Calculated properties

formula & space group & functional & result & expt. \\
\hline
ZrS$_3$ & P2$_1$/m, #11 & OFR2 & a-axis lattice constant 5.126 Å; b lattice parameter 3.623 Å; cell length c 9.077 Å; interaxial angle β 98.17 degrees & a = 5.111, b = 3.618, c = 8.973 Å (powder XRD at room temperature, on the paper's own axes) \\
PdSe & P4$_2$/mbc, #135 & revPBE+D3 & V/N 19.4 Å^3/atom & volume 19.50 Å³/atom (153 K, diffraction) \\